## tetragonal Ag4 Bi1 Mg5 (P4/mmm)
r2SCAN results
mean atomic volume: 19.8 A^3/atom

## Zr4MnCu (P4/mcc)
r2SCAN results
mean atomic volume: 19.5 A^3/atom

## Y2Rh2Al (Immm)
r2SCAN results
mean atomic volume: 20.1 A^3/atom

## monoclinic CH<sub>8</sub>CuN<sub>2</sub>O<sub>5</sub>P<sub>2</sub> (C2/c)
r2SCAN+rVV10 results
mean atomic volume: 9.3 A^3/atom
experiment: volume = 9.81 Å³/atom (100 K, diffraction)

## CaYRhGa (Amm2)
r2SCAN results
mean atomic volume: 23.3 A^3/atom

## tetragonal Eu1 Ge2 Ir2 (I4/mmm)
r2SCAN results
mean atomic volume: 18.3 A^3/atom

## RbLi2PuCl6 (R-3)
r2SCAN+rVV10 results
mean atomic volume: 29.4 A^3/atom

## monoclinic Rh2 Si1 Y2 (C2/c)
r2SCAN results
mean atomic volume: 19.5 A^3/atom

## LaSeF (P63/mmc)
r2SCAN results
mean atomic volume: 21.2 A^3/atom

## Rh3Al5 (Cmmm)
r2SCAN results
mean atomic volume: 13.9 A^3/atom

## monoclinic Ba3 In2 Sn2 (C2/m)
r2SCAN results
mean atomic volume: 38.5 A^3/atom

## tetragonal Br2 Ca1 Cs1 I1 (I4/mcm)
r2SCAN+rVV10 results
mean atomic volume: 38.4 A^3/atom